Crystal	Symmetry	System	Theory	Theoretical bandgap energy [eV]	expt.
Ba3Y4O9	R3	+2.4% isotropic strain within the (0001) plane	HSE	4.77	unstrained Ba3Y4O9 (R3): band gap 5.59 eV (powder, diffuse reflectance)